DFT results

ScAlN2 (#115) | revTPSS | reciprocal of the direction-averaged inverse hole effective mass 1.915 m₀
HfZrSi2N4O2 (P1) | SevenNet-l3i5+D3(BJ) (machine-learned potential) | lowest zone-center optical phonon frequency (negative if imaginary) 127.9 1/cm
Na3LiFe4Se8 (#1) | PBE (remark: doubtful) | largest single-site spin moment (m_max) 3.133 Bohr magnetons
BaPdO2 (#123) | AM05 (remark: doubtful) | average DOS within approximately ±0.4 eV of the Fermi level 0.489 states/eV per atom
NiCuAl2 (#123), -4.5% biaxial strain in the (110) plane | LDA | lowest zone-center optical phonon frequency (negative if imaginary) 148.2 1/cm
vacancy-ordered double perovskite Cs2SnCl6, at 2 GPa | WC | calculated E_g (direct) 2.451 eV [lab value: Cs2SnCl6 (Fm-3m) at ambient pressure: optical gap 4.39 eV (powder, UV-vis absorption edge)]
Al2PAs (#156), +3% uniaxial strain along [0001], other dimensions held | LDA | lowest zone-center optical phonon frequency (negative if imaginary) 51.18 1/cm | mean electronic dielectric constant ε_∞ 9.004
monoclinic HfO2 (P21/c) | vdW-DF-cx | conduction-band effective mass 1.31 m₀
1T-TiS2 (#164), +2% biaxial strain in the (0001) plane, other dimensions held | r²SCAN+rVV10 | mean nearest-neighbor separation 2.438 Å | shortest S–neighbor distance in the first coordination shell 2.438 Å | longest S bond length in the first coordination shell 2.438 Å
BaSrHf2O6 (P4/mmm), at 5 GPa | LDA | conduction-band effective mass 0.43 m₀
Cs2AuInBr6 (#225), at 1.5 GPa | PW91 | mean atomic volume 33.1 Å^3/atom
Hg3ZnS2Se2 (#139), on the lattice of Cd3ZnS2Se2 | PBE | average DOS within approximately ±0.2 eV of the Fermi level 0.341 states/eV per atom
BaSrBi6 (P4/mmm) | PBEsol (remark: doubtful) | average DOS within approximately ±0.2 eV of the Fermi level 0.538 states/eV per atom
ZrNiAl (#189), +1% biaxial strain in the (11-20) plane | PET-MAD-S 1.6 (machine-learned potential) | mean atomic volume 16.1 Å^3/atom
perovskite BaZrS3 (Pnma), +1% biaxial strain in the (100) plane | PET-OMAD-S (machine-learned potential) | mean atomic volume 23.9 Å^3/atom
Nb4Ir3P8 (#115) | BLYP (remark: doubtful: it includes the strain energy of another functional's geometry) | enthalpy of formation -0.30 eV atom⁻¹